Computed values

[optB88-vdW] zinc-blende SnGe (remark: doubtful): density of states within about 0.2 eV of the Fermi level = 0.057 states/eV per atom
[r2SCAN+D3(BJ)] indium gallium aluminum phosphide (In3Ga2AlP6) (C2): electron effective mass = 0.15 electron masses
[DFT-PBEsol] barium aluminum titanium oxide (BaAl2TiO6) (P4/mmm): volume = 10.3 Å³ per atom
[DFT-PBE] HfSi2O6 (C2), biaxially strained by -0.8% in the (001) plane: calculated band gap = 5.07 eV
[DFT-PBEsol] In6AsPO8 (P23): volume = 17.6 Å³ per atom
[DFT-PBEsol] Pb2ZrTiO6 (I4mm), -0.8% biaxial strain in the (001) plane: strain normal to the (001) plane = 1.225 %
[PBE+D3(BJ)] cadmium tin oxide (CdSnO2) (P4mm), same cell size and shape as MgSnO2: mean distance to the nearest neighbour = 2.193 Å, mean distance from the Cd site to its 4 nearest neighbours = 2.231 Å
[PBE+U] barium strontium vanadium oxide (Ba4SrV5O15) (P1): largest spin moment on one atom = 1.780 μB
[mBJ] Hf3SiO8 (P2/m): calculated band gap = 4.68 eV
[DFT-PBEsol] cubic STO (Pm-3m), biaxially strained by +1.5% in the (001) plane, cell otherwise fixed: calculated smallest direct gap = 2.107 eV; vs measured: unstrained SrTiO3 (cubic perovskite, Pm-3m): smallest direct gap = 3.77 eV (single crystal, 300 K, spectroscopic ellipsometry)
[DFT-PBEsol] indium gallium antimonide (InGaSb2) (Cm), Cm ordered phase, 54% dissimilar pairs: volume = 31.6 Å³ per atom
[DFT-PBEsol] Mg8S3Se5 (R3m): calculated smallest direct gap = 2.538 eV
[revPBE] CaF2-type nickel disilicide: density of states within about 0.2 eV of the Fermi level = 0.306 states/eV per atom, mean Fermi velocity = 7.056 10⁵ m/s
[DFT-PBE] yttrium indium nitride (Y3In5N8) (Cmm2), biaxially strained by +2.4% in the (001) plane: electron effective mass = 0.16 electron masses
[HSE06@PBE] MoSeTe (R3m), biaxially strained by +2% in the (0001) plane: calculated smallest direct gap = 1.580 eV
[WC] intermetallic Cu3Au5 (I4/mmm), -1.6% uniaxial deformation along [110]: density of states within about 0.2 eV of the Fermi level = 0.281 states/eV per atom